Calculated properties

Calculations on ilmenite CdSnO3 [R-3] (-1% uniaxial strain along [11-20]) with HSE06 yield a theoretical Eg^dir of 2.902 eV, an E_strained − E_unstrained of 0.730 meV/atom and a stress along the uniaxial loading direction (positive for tension) of -1.786 GPa. Experimentally, unstrained CdSnO3 (ilmenite, R-3) has a band gap of 3.07 eV.

Calculations on Ti4FeRh [P4/mmm, #123] with LAK yield a theoretical electronic band gap of 0.0 eV.

Calculations on FeRhPt [P4/nmm] with SCAN+rVV10 yield a mean density of states in a window of roughly ±0.2 eV centred on EF of 0.894 states/eV per atom, a spin polarisation near the Fermi level of -8.32 % and a maximum spin magnetic moment on a single atom of 3.193 μB.

Calculations on ZrTaW2C4 [C2/m, #12] with MS2 yield a mean density of states in a window of roughly ±0.2 eV centred on EF of 0.231 states/eV per atom.

Calculations on Mn2Ag2AsS6 [C2/m] (no spin) with PBEsol yield a mean density of states in a window of roughly ±0.4 eV centred on EF of 0.526 states/eV per atom and a total energy relative to the ferromagnetically initialized calculation of 77.80 meV per Mn atom.

Calculations on K2CaPbCl6 [Fm-3m, #225] with MACE-MPA-0 (machine-learned potential) yield a ΔEf of -1.9 eV per atom.

Calculations on Sc2PdAg [Fm-3m] with r2SCAN-L yield a mean atomic volume of 19 A^3/atom.

With r2SCAN+rVV10, we obtain for Si4H8N2S2 [C2/c, #15] (-1% (100) biaxial strain) an average electron effective mass of 1.32 m_0.

With r2SCAN, we obtain for ordered NiNbSi1.5Ge0.5 [P4mm, #99] a ΔEf of -0.2 eV per atom.

With PBEsol, we obtain for PrVOSe2 [C2/m, #12] (-0.5% (001) biaxial strain) a mean atomic volume of 18 A^3/atom.

With r2SCAN, we obtain for rocksalt InP a ΔEf of -0.1 eV per atom. Measurements on InP (F-43m) find a formation enthalpy of -88.7 kJ/mol (298 K).

Calculations on Ga4BPAs4 [Imm2, #44] (+2% (100) biaxial strain) with PET-OMAD-S (machine-learned potential) yield a mean atomic volume of 21 A^3/atom.

Calculations on B7N3P3As [Imm2] (+1.6% uniaxial strain along [001]) with PET-OMAD-S+D3(BJ) (machine-learned potential) yield a mean atomic volume of 9 A^3/atom.

With PET-OMat-S (machine-learned potential), we obtain for Ta4Ni [I4/m, #87] a ΔEf of 0.0 eV per atom.

Calculations on ordered Cd0.8Zn0.2S [I-4m2, #119] with BEEF-vdW (remark: without LO-TO splitting) yield a highest optical phonon frequency at Γ of 288 1/cm.

With SevenNet-l3i5 (machine-learned potential), we obtain for PbCa3O4 [Pm-3m] a mean atomic volume of 15 A^3/atom.

Calculations on Cs2AgBiCl6 double perovskite (-1.5% (001) biaxial strain) with HSE06 yield a theoretical electronic band gap of 2.8 eV. When unstrained Cs2AgBiCl6 (Fm-3m) is measured, the optical gap is 2.61 eV (UV-vis absorption).

Calculations on MgIn2SiO6 [R-3] with PBEsol yield a ΘD (elastic) of 592.2 K.

With HSE06+D3, we obtain for In2AlTeSe2 [Cm, #8] (ε_biax = -3% in the (001) plane, all other strains zero) an average nearest-neighbor distance of 2.583 angstrom, a smallest first-neighbour distance of indium of 2.588 angstrom and a first-shell In bond distance (max.) of 2.780 angstrom.

With HSEsol, we obtain for Au [Fm-3m] (+2.4% uniaxial strain along [110]) a mean density of states in a window of roughly ±0.2 eV centred on EF of 0.232 states/eV per atom and an avg. Fermi velocity vF of 16.50 10⁵ m/s.

With r2SCAN, we obtain for Mg2MnIBr5 [Cm, #8] (antiferromagnetic order between adjacent (001) planes) a theoretical electronic band gap of 3.2 eV.

With PET-OMat-S (machine-learned potential), we obtain for Mo3Au [Pm-3n, #223] an incompressibility of 232 GPa.

With PBEsol, we obtain for MnFe5CoGe [P2/m, #10] (+1% (100) biaxial strain) a net magnetization of 1.7 μB per atom.

Calculations on HfTi2VO8 [C222, #21] (-0.8% (100) biaxial strain) with HSE06 yield a theoretical electronic band gap of 2.5 eV.

With PET-OMAD-S (machine-learned potential), we obtain for RbAgHgS2 [I-4m2, #119] an elastic stiffness c44 of 7.50 GPa, an isotropic Poisson ratio (VRH) of 0.327, a polycrystalline longitudinal elastic wave velocity vl of 2.660 km s⁻¹, a transverse sound velocity vt of the polycrystalline aggregate of 1.349 km s⁻¹ and a ΘD (elastic) of 155.7 K.

With r2SCAN, we obtain for Ag3TeSe4 [Imma, #74] a ρ_calc of 7.222 g cm⁻³, an average nearest-neighbor distance of 2.798 angstrom, an a of 7.933 angstrom, a unit cell dimension b of 11.22 angstrom and a c lattice constant of 7.929 angstrom.

With PET-MAD-S 1.6 (machine-learned potential), we obtain for CsAg2CdF5 [Immm, #71] an incompressibility of 57 GPa.

With WC, we obtain for a 2D sheet of ordered In0.5Ga0.5S0.5Se0.5 a theoretical Eg^dir of 2.230 eV.

With r2SCAN+rVV10, we obtain for C2H8ClNOSi [P-1, #2] a ΔEf of -0.4 eV per atom.

With PBEsol, we obtain for CoSnF6 [I4/m, #87] (antiferromagnetic order between adjacent (110) planes) (remark: doubtful: the cells may differ in a second way, such as a distortion that only some of them made, so their differences needn't come from the stated change) a mean atomic volume of 15 A^3/atom. Experimentally, CoSnF6 (R-3) has a volume of 13.65 Å³/atom (diffraction).

Calculations on CuCN [R3m] with MACE-MPA-0+D3(BJ) (machine-learned potential) yield an elastic stiffness c11 of 13.72 GPa, an elastic stiffness c12 of 9.33 GPa, an elastic stiffness c13 of 5.46 GPa, an elastic stiffness c33 of 536.4 GPa and an elastic stiffness c44 of -4.60 GPa.

With PBEsol, we obtain for Hf4MnCu [P4/mmm] (+0.5% uniaxial strain along [100]) a mean atomic volume of 18 A^3/atom.